Simulation summary

When Cu2HgGeSe2Te2 [Fmm2] (+0.8% biaxial strain in the (010) plane) is calculated with r2SCAN, the V/N is 26.2 A^3/atom. We ran HSE06 on AuCu4In [P3m1] and found that its V/N is 15.2 A^3/atom. When Rh$_{3}$P$_{3}$I$_{5}$Cl [P31m, No. 157] is calculated with MACE-MPA-0+D3(BJ) (machine-learned potential), the V/N is 25.1 A^3/atom. When CsRbLa$_{2}$O$_{4}$ [P$\bar{6}$m2, No. 187] is calculated with MS-PBEl, the V/N is 20.9 A^3/atom. We ran r2SCAN on Sc$_{3}$AlO$_{6}$ [R$\bar{3}$, No. 148] and found that its V/N is 11.0 A^3/atom. We ran PBEsol on CsNaCdSe$_{2}$ [I$\bar{4}$m2, No. 119] and found that its V/N is 29.7 A^3/atom. We ran optB88-vdW on AlB2-type WB$_{2}$ and found that its V/N is 9.0 A^3/atom. Experimentally, it has a volume of 8.03 Å³/atom (diffraction). We ran r2SCAN on BaZnF$_{5}$ [C2/c, No. 15] and found that its V/N is 17.7 A^3/atom. We ran MACE-MPA-0 (machine-learned potential) on BaPt$_{2}$Cu$_{4}$ [I4/mmm, No. 139] and found that its V/N is 16.9 A^3/atom. When Ba$_{2}$HfZrO$_{6}$ [Fm$\bar{3}$m, No. 225] (-3% biaxial strain parallel to (001)) is calculated with HSE06, the V/N is 13.9 A^3/atom. We ran HSE06 on KLiHgF$_{6}$ [P312, No. 149] and found that its V/N is 16.5 A^3/atom. When V$_{4}$Al$_{3}$ [I4/mmm, No. 139] is calculated with rSCAN, the V/N is 14.2 A^3/atom. When Cs2HgTe [Fm-3m] is calculated with LDA, the V/N is 39.3 A^3/atom. When Nb$_{8}$Au [I4/mmm, No. 139] is calculated with LDA, the V/N is 17.2 A^3/atom. We ran PBEsol on MgV$_{2}$O$_{6}$ [C2/m, No. 12] (pressurized to 8 GPa) and found that its V/N is 10.2 A^3/atom. Experiment gives MgV2O6 (C2/m) at ambient pressure a volume of 11.28 Å³/atom (diffraction). We ran rMS-RPBEl on HfAgSn$_{2}$ [P4/mmm, No. 123] and found that its V/N is 21.0 A^3/atom. We ran PBEsol on BaCdO2 [P3121] and found that its V/N is 19.2 A^3/atom. Experimentally, BaCdO2 (Pnma) has a volume of 16.86 Å³/atom (diffraction). When Ba3Ti2O7 [Fmm2] is calculated with rigid-ion Morse (force field) (remark: doubtful), the V/N is 14.3 A^3/atom. When Mg2SeTe [R-3m] (-0.8% biaxial strain in the (0001) plane) is calculated with PBEsol, the V/N is 22.7 A^3/atom. We ran PBEsol on ordered Sc$_{2}$Te$_{1.75}$S$_{1.25}$ [C2, No. 5] and found that its V/N is 25.1 A^3/atom. We ran PET-OMAD-S+D3(BJ) (machine-learned potential) on Mg$_{2}$H$_{2}$O$_{3}$ [P$\bar{3}$m1, No. 164] (-2% [11$\bar{2}$0] uniaxial strain) and found that its V/N is 8.0 A^3/atom. When RbKCdTe$_{2}$ [I$\bar{4}$m2, No. 119] is calculated with PET-MAD-S 1.6+D3(BJ) (machine-learned potential), the V/N is 37.9 A^3/atom. We ran GAM on Ti$_{3}$MgC [Pm$\bar{3}$m, No. 221] and found that its V/N is 15.3 A^3/atom. We ran LDA on In$_{2}$Al$_{2}$NSb$_{3}$ [Pmm2, No. 25] and found that its V/N is 24.8 A^3/atom. When V$_{3}$S$_{5}$Se [P3m1, No. 156] is calculated with rVV10, the V/N is 18.3 A^3/atom. When TaNb$_{3}$Co$_{4}$Si$_{4}$ [P$\bar{4}$3m, No. 215] is calculated with PBEsol, the V/N is 14.4 A^3/atom. When scheelite SrWO$_{4}$ is calculated with r2SCAN+D3(BJ), the V/N is 14.5 A^3/atom. When PtPd$_{2}$NiGe$_{2}$ [P$\bar{4}$m2, No. 115] is calculated with vdW-DF-cx, the V/N is 14.7 A^3/atom. When ordered Sc$_{0.5}$In$_{0.5}$N [Pmmm, No. 47] is calculated with LDA, the V/N is 11.5 A^3/atom. We ran r2SCAN-L on TaPt [P4/mmm] and found that its V/N is 16.4 A^3/atom. We ran PET-OMat-S+D3(BJ) (machine-learned potential) on KCaBr$_{3}$ [Cmcm, No. 63] and found that its V/N is 31.6 A^3/atom. When Lu3ScC2F4 [Cm] is calculated with r2SCAN (remark: doubtful: two programs disagree under PBEsol), the V/N is 14.8 A^3/atom.